Calculated properties

1. TiSi (Cmmm, No. 65), neutral Si vacancy defect, Ti-rich limit, 32-atom supercell: BEEF-vdW ΔE_f 0.89 eV
2. Ni2Se3 (R-3c, No. 167), (0001) slab, 13.0 Å thick layer: DFT (PBEsol) surface energy 0.23 J/m^2
3. MoWNbS6 (P3m1, No. 156), As replacing S (site 1 of 6), 1/24 substitution: mBEEF electronic density of states near the Fermi level (within about 0.4 eV) 0.260 states/eV per atom
4. Fe4Co3PtNi2 (P4mm): WC net magnetic moment μ 1.80 μB/atom
5. Al2Ga2N3P (R3m, No. 160), Hg replacing Al (3-fold site), 1/8 substitution: BEEF-vdW (remark: doubtful: it includes the strain energy of another functional's geometry) substitution energy E_sub 3.29 eV
6. Si4As3NO2 (P1, No. 1): DFT (PBEsol) photon energy at which the absorption coefficient reaches 10 μm⁻¹ 2.318 eV, reflectivity at 589 nm 30.68 %, n(589 nm) 3.447, extinction coefficient k at 589 nm 0.339, n(193 nm) 1.735, extinction coefficient k at 193 nm 1.946
7. SnB2O3F2 (P31m, No. 157), free-standing 2D crystal, layer count 2: HSE06 hybrid DFT calculated band gap 0.16 eV [experimental value: bulk SnB2O3F2 (P31m): band gap 5.1 eV (powder, UV-vis reflectance)]
8. SrY4Rh5 (P4/mmm), (110) surface, 9.6 Å film: BLYP (remark: doubtful) electronic density of states near the Fermi level (within about 0.2 eV) 0.642 states/eV per atom
9. Zn2Au5 (C2/c, No. 15): r2SCAN meta-GGA electronic density of states near the Fermi level (within about 0.4 eV) 0.249 states/eV per atom
10. Zn3Au9La (P-1, No. 2): HSE06 hybrid DFT electronic density of states near the Fermi level (within about 0.4 eV) 0.294 states/eV per atom
11. Nb2Mg2O7 (C2/m, No. 12), (110) slab, 10.4 Å thick layer: DFT-LDA conduction band minimum below the vacuum level 4.42 eV
12. stannite InZn2CuS4: DFT (PBEsol) calculated direct band gap 0.781 eV
13. Mo8W3Ta (Immm, No. 71): PET-MAD-S 1.6 (machine-learned potential) lowest zone-center optical phonon frequency (negative if imaginary) 114.5 cm^-1
14. wurtzite InN, Ru replacing In, 1/24 substitution: PBEsol+DMFT largest screened d-shell local moment in the paramagnetic phase 0.057 Bohr magnetons, largest unscreened (instantaneous) d-shell local moment 1.371 Bohr magnetons
15. AgCu2Ni4Co5 (Cm, No. 8): MACE-MPA-0 (machine-learned potential) Voigt–Reuss–Hill shear modulus 65.08 GPa, Young's modulus (Voigt–Reuss–Hill average) 172.9 GPa, highest zone-center phonon frequency of the computed cell 269.3 cm^-1, Poisson's ratio from the Hill-averaged bulk and shear moduli 0.329, longitudinal wave speed c_L in a polycrystal 5.316 km s⁻¹, isotropic aggregate V_S 2.686 km s⁻¹
16. Hf2Zr4Si3 (Amm2): PET-MAD-S 1.6 (machine-learned potential) V/N 19.5 Å^3/atom
17. AlGa2AgLa (I-4m2, No. 119), (100) slab, 8.5 Å thick layer: HSE06 hybrid DFT WF 3.74 eV
18. Cd2GeSe4 (I-4, No. 82), neutral antisite Cd on the Ge sublattice, 35-atom host supercell, chemical potentials taken from the elemental phases: r2SCAN meta-GGA ΔE_f 1.74 eV
19. NiCo3Mn4 (P4/mmm, No. 123), (110) slab, 10.0 Å thick layer: r2SCAN meta-GGA WF 4.32 eV
20. LaPbSbO6 (P312), (11-20) surface, 10.9 Å film: HSE06 hybrid DFT surface energy 1.11 J/m^2
21. In2Si2O7 (Fd-3m, No. 227), As replacing O (4-fold site), 1/28 substitution: r2SCAN meta-GGA (remark: doubtful) calculated energy gap between occupied and unoccupied states 0.606 eV
22. NiLaCa2Ba (P4/mmm, No. 123), neutral Ba vacancy defect, 30-atom supercell: HSE06 hybrid DFT electronic density of states near the Fermi level (within about 0.4 eV) 0.747 states/eV per atom
23. V2Nb2Ta3N7 (P3m1, No. 156): PBEsol+DMFT largest screened d-shell local moment in the paramagnetic phase 0.053 Bohr magnetons, largest unscreened (instantaneous) d-shell local moment 1.686 Bohr magnetons
24. PdTa2S6 (C2/m, No. 12), Ir replacing Ta, 1/6 substitution: DFT-LDA (remark: doubtful: it includes the strain energy of another functional's geometry) substitution energy E_sub 3.74 eV
25. Cd3MgSe4 (P3m1, No. 156): DD-r2SCANH calculated widest DOS gap near the Fermi level E_F 2.409 eV, calculated energy gap between occupied and unoccupied states 2.409 eV
26. Zr8Al4CN3 (P-3m1), Si substituting for Al (site 2 of 2), 1 in 12: r2SCAN meta-GGA a 3.264 Å, unit-cell parameter c 28.69 Å, mean dopant–neighbour distance over the 12 closest atoms 3.083 Å, atomic volume change ΔΩ/Ω_0 -0.559 %
27. AlCo3Nb2 (P63/mmc, No. 194): r2SCAN meta-GGA calculated band gap 0.00 eV
28. BaMnP2S8 (P-3), (11-20) surface, 8.7 Å film: r2SCAN meta-GGA avg. NN distance r_NN 2.142 Å, film thickness t from the outermost nuclear positions 8.044 Å, minimum nearest-neighbour distance 1.932 Å
29. CaSrGeO4 (Cmcm, No. 63): WC (remark: doubtful: it includes the strain energy of another functional's geometry) ΔH_mix relative to Ca2GeO4 (I4/mmm) and Sr2GeO4 (I4/mmm) 13.31 meV atom⁻¹
30. MgMnIn4S8 (R3m), P substituting for S (next to 3 In and 1 Mg), 1 in 16: DFT (PBEsol) (remark: not the ground state) electronic density of states near the Fermi level (within about 0.4 eV) 0.164 states/eV per atom, degree of spin polarisation around E_F 78.48 %, net spin magnetic moment per cell 8.955 Bohr magnetons, maximum site-projected spin moment 4.004 Bohr magnetons
31. SnRh6Mg5 (C2/m, No. 12): HSE06 hybrid DFT electronic density of states near the Fermi level (within about 0.4 eV) 0.312 states/eV per atom
32. FeIrB (Fdd2), neutral C interstitial, 24-atom cell: r2SCAN meta-GGA largest host-atom relaxation distance 0.388 Å